Computed values

[r2SCAN] Sr2CuGa2P3 (P-6m2): volumetric mass density = 4.47 g/cc, ΔE vs. competing phases = 18 meV per atom, energy of cohesion = 3.76 eV/atom
[r2SCAN with the RPA's correction] monoclinic MgZn7O8 (No. 8), neutral zinc vacancy defect: formation energy of a neutral Zn vacancy including the random phase approximation correction = 7.26 eV
[r2SCAN] cubic CoRh2Zn (No. 225): volumetric mass density = 10.40 g/cc, ΔE vs. competing phases = 17 meV per atom, energy of cohesion = 4.48 eV/atom, electronic density of states at the Fermi level N(EF) = 0.80 per eV per atom
[r2SCAN] delta3-MoN, spin-unpolarized: calculated electronic band gap = 0.00 eV [measured: MoN (P63mc): band gap = 0 eV (a metal, no gap)]
[r2SCAN] triclinic Hf7AsO16 (No. 1): E_f = -3.44 eV/atom
[G0W0 with spin-orbit coupling] triclinic Ca15Ge8SiO32 (No. 1): calculated electronic band gap = 5.01 eV
[r2SCAN] Cu2PtI5 (I4/m): total magnetic moment per atom = 0.00 μB per atom
[the study of a defect in HSE06 (with r2SCAN+rVV10's lattice and size correction)] rhombohedral CaMgSn2N4 (No. 166), substitutional aluminum on the tin site: donor level below the CBM (HSE06) = 2.38 eV, acceptor transition level of the defect above the valence band maximum (HSE06) = 0.59 eV, depth of the deepest CTL from the closest band edge (HSE06 hybrid functional) = 0.59 eV
[the study of doping limits (r2SCAN, against HSE06's band edges)] monoclinic Cd2Al2O5 (No. 9): VBM-referenced Fermi energy at the hole-doping limit = 0.84 eV, E_CBM − E_pin for n-type doping = -0.36 eV
[HSEsol] cubic InAs (No. 216): calculated electronic band gap = 0.42 eV [measured: band gap = 0.36 eV]
[r2SCAN] triclinic Ag7Ga8MoTe4S12 (No. 1): shear modulus of elasticity = 17 GPa, Young's modulus of elasticity = 47 GPa
[r2SCAN+U] cubic Mn3V2O8 (No. 212): E_f = -2.29 eV/atom
[r2SCAN] (112)-oriented tetragonal Pr3Sm2Ge3 surface (No. 108): γ_surf = 0.98 J m⁻²
[r2SCAN+rVV10] (110)-oriented tetragonal CaMgTe2 surface (No. 122): γ_surf = 0.41 J m⁻²
[r2SCAN] (100)-oriented calcium ferrite-type SrIn2O4 surface: ionization energy = 3.81 eV
[r2SCAN+rVV10] monoclinic LuBiS3 (No. 12): ΔE vs. competing phases = 72 meV per atom
[r2SCAN+rVV10] rhombohedral Ca16Bi12Sc15TaS20 (No. 160): volumetric mass density = 5.15 g/cc, ΔE vs. competing phases = 81 meV per atom, energy of cohesion = 4.83 eV/atom, electronic density of states at the Fermi level N(EF) = 0.17 per eV per atom
[r2SCAN+U] triclinic La7Ni8HfO16(O2)8 (No. 1): shear modulus of elasticity = 51 GPa, Young's modulus of elasticity = 134 GPa
[r2SCAN+rVV10] cubic Sc3CSb (No. 221): E_f = -0.92 eV/atom
[LDA] orthorhombic MgRhCd (No. 63): shear modulus of elasticity = 49 GPa, Young's modulus of elasticity = 128 GPa
[r2SCAN] triclinic CaH4P2O8 (No. 2): total magnetic moment per atom = 0.00 μB per atom
[r2SCAN+rVV10] TcBr3 (Pmmn), no spin: E_f = -0.44 eV/atom
[r2SCAN] Al7Ta16NbO48 (Cmmm): volumetric mass density = 8.39 g/cc, ΔE vs. competing phases = 50 meV per atom, energy of cohesion = 7.13 eV/atom
[r2SCAN] Ni6RuZn (Fm-3m), (110) surface: γ_surf = 2.41 J m⁻²